Computed values

crystal	space group	theory	volume [Å³ per atom]	measured
YLaGeI₂	R3m	DFT-LDA	32.9	-
Zn₂CdMgSeS₃	Cm	PET-OMat-S (machine-learned potential)	23.2	-
SnGeBi₄Se₈	Cm	r2SCAN+D3(BJ)	28.0	-
Si3Sn2C	P321	r²SCAN	20.1	-
Sn₄Cu	Ccce	BLYP	27.7	-
WVO4	Cmmm	GGA-PBE	10.8	-
Si₅C₃	P4̄3m	r²SCAN	12.5	-
Si₃GeCSn	Cm	rev-vdW-DF2	19.5	-
Pb₆Te₂SSe₃	Cm	PET-OMAD-S (machine-learned potential)	30.2	-
FeB-type HfSi	-	GGA-PBEsol	16.8	volume = 16.97 Å³/atom (diffraction)
Si₂Ge₃C₃	R3m	SCAN	13.8	-
MgGeSi₂N₄	I4̄	PET-OMat-S (machine-learned potential)	11.7	-